palmierite-type strontium orthovanadate, under uniaxial strain of -1.2% in the [0001] direction by DFT-r2SCAN (remark: doubtful) → directional harmonic mean hole mass ⟨1/m$_{h}$*⟩⁻¹ 2.226 m₀
ordered AlAs$_{0.5}$Sb$_{0.5}$ (R3m, No. 160), (0001)-plane biaxial strain: +1.5% by MACE-MPA-0 (machine-learned potential) → total energy per atom referenced to zero strain 4.188 meV/atom, direction-averaged in-plane stress σ$_{ip}$ (positive for tension) 1.657 GPa
Tl6BiSbO6 (Cm) by HSE06@PBE → computed electronic band gap 2.08 eV
orthorhombic silicon diselenide, (100)-plane biaxial strain: +0.5% by rev-vdW-DF2 → directional harmonic mean hole mass ⟨1/m$_{h}$*⟩⁻¹ 1.221 m₀
magnesium bromide (P4$_{2}$/mnm, No. 136) by PBEsol+D3(BJ)-ATM (remark: without LO-TO splitting) → top zone-centre optical mode 285 cm^-1
ruthenium iridium oxide (RuIrO$_{4}$) (P2$_{1}$/c, No. 14), (001)-plane biaxial strain: -1.5% by DFT-PBEsol → D(E) averaged from about 0.4 eV below to about 0.4 eV above E$_{F}$ 0.547 states/eV per atom, total energy per atom referenced to zero strain 7.293 meV/atom, direction-averaged in-plane stress σ$_{ip}$ (positive for tension) -7.984 GPa
zinc metasilicate (Ibam, No. 72), (001)-plane biaxial strain: +3% by DFT-PBEsol → volume 14.7 A^3/atom [experiment: unstrained ZnSiO3 (C2/c): volume 11.05 Å³/atom (diffraction)]
yttrium gallium aluminum nitride (YGa$_{2}$AlN$_{4}$) (Pm, No. 6), (001)-plane biaxial strain: +0.8% by DFT-PBEsol → volume 12.7 A^3/atom
titanium niobium nitride (Ti$_{3}$NbN$_{4}$) (P4/mmm, No. 123) by DFT-PBE → D(E) averaged from about 0.2 eV below to about 0.2 eV above E$_{F}$ 0.432 states/eV per atom
Zn$_{3}$SeTe$_{2}$ (Imm2, No. 44) by Stillinger-Weber (force field) (remark: without LO-TO splitting) → top zone-centre optical mode 311 cm^-1
CuAu-type In$_{0.5}$Ga$_{0.5}$P, (001)-plane biaxial strain: +1.5% by DFT-PBE → volume 23.9 A^3/atom
AuSbS$_{2}$ (R-3m, No. 166) by MS2 (remark: doubtful: it includes the strain energy of another functional's geometry) → formation energy 0.08 eV/atom
TaNbAsP (Imm2), -2% biaxial strain in the (001) plane by DFT-PBE → D(E) averaged from about 0.2 eV below to about 0.2 eV above E$_{F}$ 0.145 states/eV per atom, total energy per atom referenced to zero strain 15.04 meV/atom, direction-averaged in-plane stress σ$_{ip}$ (positive for tension) -7.173 GPa
chromium vanadium silicide (Cr$_{3}$VSi$_{4}$) (R3, No. 146) by MACE-MPA-0 (machine-learned potential) → bulk modulus B$_{0}$ 174 GPa
GeSi5 (P3m1) by DFT (LDA) → volume 20.1 A^3/atom
Pb2ZrSnO6 (Pmm2), +1.2% biaxial strain in the (010) plane by DFT-PBEsol → a 4.158 Å, lattice parameter b 8.114 Å, unit-cell parameter c 4.243 Å, crystallographic density D$_{x}$ 8.356 g/cm³, mean NN distance 2.130 Å, shortest bond length from Zr to its first coordination sphere 1.982 Å